First-principles data

## Ti3CN2 (P-3m1), (10-10) surface, 10.5 Å film
optB88-vdW results
remark: doubtful: it includes the strain energy of another functional's geometry
surface energy per unit area: 3.31 J m-2

## Sc5AlN6 (C2/m), (100) surface, 6.6 Å film
DFT-PBEsol results
average nearest-neighbor distance ⟨d_NN⟩: 2.125 Å
vertical distance between the film's topmost and bottommost nuclei: 4.306 Å
shortest interatomic contact: 2.090 Å

## AlB2-type yttrium diboride, substitutional Hf on the Y site (Hf_Y), 1 in 8
DFT-PBE results
ΔE_sub: -0.98 eV

## β-TaNO
DFT-PBE results
mean atomic volume: 10.9 A^3/atom
measured: volume = 10.66 Å³/atom (diffraction)

## Ti2NbN3(001) slab (#139), 6.4 Å film
DFT-PBE results
E_vac − E_F: 3.02 eV

## Ti4Al2CN(10-10) slab (#164), 7.8 Å film
DFT-PBE results
density of states within about 0.2 eV of the Fermi energy: 0.721 states/eV per atom

## In4AsSbP2 (#38)
DFT-PBE results
mean atomic volume: 29.6 A^3/atom

## CoNiB2 (Amm2), neutral B vacancy (site 1 of 2), 24-atom cell
DFT-PBE results
maximum displacement of a host atom from its unrelaxed position: 0.106 Å

## VReS4, 2D slab
DFT (LDA) results
calculated VBM–CBM gap: 1.37 eV

## VNbO5 (#10)
DFT-PBE results
mean atomic volume: 16.2 A^3/atom

## C16 Zr2Fe, neutral missing Fe atom (v_Fe), 24-atom cell, Zr-rich
DFT (LDA) results
remark: doubtful: it includes the strain energy of another functional's geometry
defect formation energy: 1.40 eV

## Ga5P2As3(100) slab (#44), 3.9 Å film
HSE06@PBE results
electron affinity χ: 3.44 eV